First-principles data

tungsten trioxide (Pbca) / r²SCAN / volume 14 Å³/atom [experiment: WO3 (P21/c): volume = 13.24 Å³/atom (diffraction)]
colquiriite LiCAF, (0001)-plane biaxial strain: +2% / GGA-PBE / volume 12 Å³/atom [experiment: unstrained LiCaAlF6 (P-31c): volume = 11.63 Å³/atom (diffraction)]